According to rigid-ion Morse (force field), tetragonal perovskite TiBaO3 (pressurized to 5 GPa) (remark: doubtful; without LO-TO splitting) has a top optical phonon of 669 cm-1. In experiments on TiBaO3 (P4mm) at ambient pressure, the highest zone-centre phonon is 515 cm⁻¹ (single crystal, Raman). According to SevenNet-0 (machine-learned potential), Zr2AgCu3 in P3m1 (remark: without LO-TO splitting) has a top optical phonon of 217 cm-1. According to GFN1-xTB (tight binding), zinc-blende GaAs in F-43m (+1.5% biaxial strain in the (001) plane) (remark: without LO-TO splitting) has a top optical phonon of 208 cm-1. Experiment gives unstrained GaAs (F-43m) a highest zone-centre phonon of 268.2 cm⁻¹ (far-infrared ellipsometry). At the DFT-PBE level, WTi in Pm-3m (+2.4% [111] uniaxial strain) (remark: without LO-TO splitting) shows a top optical phonon of 239 cm-1. According to MACE-MPA-0 (machine-learned potential), SnGe2SiO8 in Cmmm (remark: without LO-TO splitting) has a top optical phonon of 817 cm-1. According to MACE-MPA-0 (machine-learned potential), Sn2Pb3Ge5 in I-4m2 (remark: without LO-TO splitting) has a top optical phonon of 178 cm-1. At the PW91 level, Mg2Pb in Fm-3m (+3% uniaxial strain along [001]) (remark: without LO-TO splitting) shows a top optical phonon of 196 cm-1. At the PET-OMAD-S (machine-learned potential) level, HfNbSiGe in Pmm2 (remark: without LO-TO splitting) shows a top optical phonon of 392 cm-1. According to DFT-PBEsol, ZnSe (using the ZnS cell parameters) (remark: without LO-TO splitting) has a top optical phonon of 269 cm-1. Measurements on unstrained ZnSe (zincblende, F-43m) find a highest zone-centre phonon of 207 cm⁻¹ (Raman scattering). According to PET-OMat-S (machine-learned potential), NiPdRuSi6 in Imm2 (remark: without LO-TO splitting) has a top optical phonon of 371 cm-1. According to PET-OMAD-S (machine-learned potential), Sn2Zn2Se3Te in P4/mmm (remark: without LO-TO splitting) has a top optical phonon of 166 cm-1. At the Stillinger-Weber (force field) level, ZnCd2S2Se in I-4m2 ((001) biaxial strain, ε = +0.5%) (remark: without LO-TO splitting) shows a top optical phonon of 430 cm-1. At the WC level, Cu3Au-type Zn3Ti (remark: without LO-TO splitting) shows a top optical phonon of 280 cm-1. At the PET-OMat-S (machine-learned potential) level, AlAgAuLi in F-43m (remark: without LO-TO splitting) shows a top optical phonon of 344 cm-1. At the PET-OMat-S (machine-learned potential) level, ordered PbSe0.5Te0.5 in R-3m (remark: without LO-TO splitting) shows a top optical phonon of 119 cm-1. According to EAM (force field), hcp Cu (pressurized to 9 GPa) (remark: without LO-TO splitting) has a top optical phonon of 262 cm-1.